{"formula": "Pb2TiSnO6", "sg": "Amm2", "case": "+1.2% shear strain between [010] and [001]", "xc": "DFT-PBEsol", "remark": "doubtful: the cells may differ in a second way, such as a distortion that only some of them made, so their differences needn't come from the stated change", "computed lowest direct bandgap [eV]": 2.212}
{"formula": "La3Ge2N3O4", "sg": "Immm", "xc": "DFT-PBE", "computed lowest direct bandgap [eV]": 0.763}
{"formula": "K2NiF4-type strontium orthostannate", "sg": "I4/mmm", "case": "+2.4% biaxial strain in the (100) plane", "xc": "HSE06@PBE", "computed lowest direct bandgap [eV]": 4.517, "lab value": "unstrained Sr2SnO4 (Cmce): optical gap = 4.6 eV (roughly, at an unstated temperature, by optical absorption)"}
{"formula": "SrAl2ZrO6", "sg": "P4/mmm", "xc": "HSE06@PBE", "computed lowest direct bandgap [eV]": 4.307}